Within r²SCAN, S2SeSr6Te3 (C2) is found to have a computed band gap of 2.09 eV.
Sr4PbSe5 (I4/m) (on the lattice of Sr4PbS5) was studied in mBEEF, where its computed band gap equals 2.35 eV.
Within LDA, AgCuGa2Se4 (I-42m) is found to have a computed band gap of 0.00 eV.
Within r²SCAN+rVV10, BrClH2Na4O2 (Pm) is found to have a computed band gap of 4.19 eV.
Cu2PdSn2 (P-6m2) was studied in HSE03, where its computed band gap equals 0.00 eV.
BaAg2SnS3Se (P1) was studied in GW (G0W0@r²SCAN), where its computed band gap equals 1.46 eV.
Within WC, ScGaSe2Te (Imm2) is found to have a computed band gap of 0.00 eV.
Within r²SCAN, Ru4V3Zr (Im-3m) is found to have a computed band gap of 0.00 eV.
Au2CsRbSe4Te2 (C2) (+1% [100] uniaxial strain, lateral dimensions fixed) was studied in TASK, where its computed band gap equals 1.84 eV.
Within HISS, Cu2S3Sc2Te (C2) is found to have a computed band gap of 1.66 eV.
Within HSE, BrINa4O (I4mm) is found to have a computed band gap of 3.54 eV.
H6PdSr (R-3m) was studied in HSE, where its computed band gap equals 2.78 eV.
AlGe (Cm) was studied in HISS, where its computed band gap equals 0.00 eV.
delafossite CoO2Pd (R-3m) (+1% strain applied along the [0001] axis) was studied in PBEsol+DMFT, where its computed band gap equals 0.00 eV. Experiment gives unstrained CoO2Pd (R-3m) a band gap of 0 eV (a metal, no gap).
Within HSE, MoTa2V2W (P4mm) is found to have a computed band gap of 0.00 eV.
rhombohedral double perovskite Ba2BiO6Sb ((0001) plane strained biaxially by -1%) was studied in HSE, where its computed band gap equals 2.86 eV.